Simulation summary

| Compound | Symmetry | System | Functional | Remark | Result | measured |
|---|---|---|---|---|---|---|
| CsCdP | P63/mmc | - | DFT (r2SCAN) | - | mean atomic volume 32.7 Å3/atom | - |
| Heusler Ni2NbGa | Fm-3m | - | DFT (r2SCAN) | - | mean atomic volume 13.1 Å3/atom | - |
| Mg2ZnO3 | P-3m1 | interstitial Al | the study of a defect (r2SCAN, against HSE06's band edges, with one trapped carrier's self-interaction removed) | - | defect formation energy at mid-gap under the most favorable growth conditions 3.85 eV; formation energy of the interstitial with the Fermi level at midgap, referenced to the pure element 0.26 eV | - |
| Y2MgNi2 | P4/mbm | (210) surface, no spin | DFT (r2SCAN) | - | specific surface energy 1.28 J m⁻² | - |
| Ga2AlN3 | Imm2 | - | DFT (r2SCAN) | - | heat of formation -0.97 eV atom⁻¹ | - |
| AuPN2 | Fdd2 | - | DFT (r2SCAN) | - | heat of formation 0.15 eV atom⁻¹ | - |
| Mg2CdWO6 | R3 | - | DFT (r2SCAN) | - | mean atomic volume 11.3 Å3/atom | - |
| RbCaAs | P4/nmm | - | r2SCAN+rVV10 | - | elongation of the equilibrium crystal habit 1; degree of flatness of the equilibrium particle shape 2.16; surface area fraction of the dominant form on the equilibrium crystal shape 54 %; weighted surface energy of the Wulff shape 0.42 J m⁻²; energy of formation of a 5 nm nanocrystal -0.913 eV atom⁻¹; degree of sphericity of the equilibrium crystal habit 0.83 | - |
| Mo2Si | I4/mcm | interstitial N | DFT (PBEsol) | - | binding energy of a single interstitial N atom -0.43 eV; volume change on inserting one N atom 8.9 Å3; difference in total cell magnetic moment (with minus without one interstitial N atom) 0.00 μ_B | - |
| UMn4Al8 | I4/mmm | - | DFT (r2SCAN) | - | largest site-resolved magnetic moment 2.86 μ_B; saturation magnetisation μ_0M_s 0.46 T; magnitude of the spin polarisation P at the Fermi energy 36 %; energy of the lowest non-ferromagnetic order relative to the ferromagnetic state -58 meV per magnetic atom | - |
| CdGa4Sb4Se | R3m | neutral Se vacancy, Se-rich | r2SCAN+rVV10 | - | E_f 2.93 eV | - |
| Al2S3 (aluminum sulfide) | R-3c | - | r2SCAN+rVV10 | - | mean atomic volume 17.1 Å3/atom | - |
| YZrGa | I4/mmm | (001) surface | learned potential, on a structure that it relaxed and DFT didn't | - | CO adsorption energy from a machine learning potential (structure relaxed with that potential, not DFT) -1.10 eV | - |
| PrIrCl(0001) slab | P-3m1 | - | r2SCAN+rVV10 | - | electron work function 4.54 eV | - |
| spinel magnesium orthogermanate | - | interstitial Ag (Ag_{i}) | the study of a defect (r2SCAN, against HSE06's band edges) | - | defect formation energy at mid-gap under the most favorable growth conditions 6.82 eV; formation energy of the interstitial with the Fermi level at midgap, referenced to the pure element 6.82 eV | - |
| Zn2InSb5 | Cm | (010) surface | RPBE | - | E_ads of COOH (RPBE) 0.02 eV | - |
| Sn3WO6(001) slab | C2/c | - | DFT (r2SCAN) | - | VBM depth below vacuum 6.19 eV | - |
| cubic scandium oxide | Ia-3 | - | DFT (r2SCAN) | - | mean atomic volume 11.9 Å3/atom | volume 11.89 Å³/atom (296 K, diffraction) |
| Sc7TaB16 | P6/mmm | - | DFT (r2SCAN) | - | crystal density 4.70 g/cm³; E_compound − E_competing phases -2 meV per atom; cohesive energy Ec 6.54 eV atom⁻¹; DOS at the Fermi level 0.23 per eV per atom | - |
| Ho2Rh3Ga | R-3m | - | DFT (r2SCAN) | 4f moments left out | net spin moment 0.00 Bohr magnetons per atom | - |
| chalcopyrite CuBS2 | - | - | hybrid DFT (HSE06) | - | heat of formation -0.46 eV atom⁻¹ | - |
| Ag8In7WTe8Se8 | C2 | - | r2SCAN+rVV10 | - | rigidity modulus 12 GPa; Young's modulus of elasticity 33 GPa | - |
| Zn17RhW18N36(100) slab | C2/m | - | DFT (r2SCAN) | - | electron work function 3.81 eV | - |
| Zr2Mo2C3 | C2/m | dilute solid solution of bismuth | DFT (PBEsol) | - | Bi solution energy E_sol 4.83 eV; enthalpy of solution of Bi at saturation 4.83 eV; volume change per Bi solute atom 6.6 Å3 | - |
| Chevrel-type CdMo6Se8 | - | - | DFT (r2SCAN) | - | crystal density 6.95 g/cm³; E_compound − E_competing phases 31 meV per atom; cohesive energy Ec 4.27 eV atom⁻¹; DOS at the Fermi level 0.65 per eV per atom | - |
| MgB9N | R-3m | Si substituting for N (Si_{N}) | the study of a defect (r2SCAN, along one configuration coordinate) | - | full width at half height of the defect luminescence band at 300 K 0.46 eV; Huang-Rhys factor of the defect 8.5 | - |
| CuAsSe | Pbcn | Se on the As site (Se_{As}) | the study of a defect in HSE06 (with r2SCAN's lattice and size correction) | - | donor ionisation energy EC − ED calculated with HSE06 0.63 eV; EA − E_VBM of the defect (HSE06) 0.57 eV; deepest defect energy level above the VBM or below the CBM, whichever is closer (DFT-HSE06) 0.08 eV | - |
| Cs2In4O7 | P-31m | - | DFT (r2SCAN) | - | heat of formation -1.74 eV atom⁻¹ | - |
| CaHf2OsIr2 | P-3m1 | - | DFT (r2SCAN) | - | rigidity modulus 76.8 GPa; Young's modulus of elasticity 201 GPa | - |
| LaMn2B6 | Immm | no spin | DFT (r2SCAN) | - | crystal density 6.22 g/cm³; cohesive energy Ec 5.71 eV atom⁻¹; DOS at the Fermi level 0.659 per eV per atom | - |
| ZnBeSe2 | P-4m2 | - | r2SCAN+rVV10 | - | mean atomic volume 19.7 Å3/atom | - |
| CdC4N2H4Cl2 | C2/m | - | r2SCAN+rVV10 | - | rigidity modulus 10 GPa; Young's modulus of elasticity 27 GPa | - |